crystal; space group; theory; remark; formation energy [eV atom⁻¹]; expt.
tetragonal Hg2MgS3; I-4m2; DFT (LDA); doubtful: it includes the strain energy of another functional's geometry; -0.7; -
rhombohedral barium nitride hydride; R-3m; vdW-DF2; -; -0.9; -
CsCl-type OsTi; -; DFT (r2SCAN); -; -0.8; -
trigonal BePbSe3Sn; P3m1; DFT (LDA); doubtful: it includes the strain energy of another functional's geometry; -0.3; -
tetragonal yttrium tantalate; I4_1/amd; DFT (PBEsol); -; -3.2; YTaO4 (M' monoclinic, P2/c): formation enthalpy -2067 kJ/mol (powder, 298 K, oxide melt solution calorimetry with literature oxide enthalpies)
Pb2SnS2Se; P-3m1; DFT (LDA); -; -0.6; -
hexagonal AuSnY; P6_3mc; DFT (r2SCAN); -; -0.9; -
C15 HfW2; Fd-3m; PW91; -; -0.2; -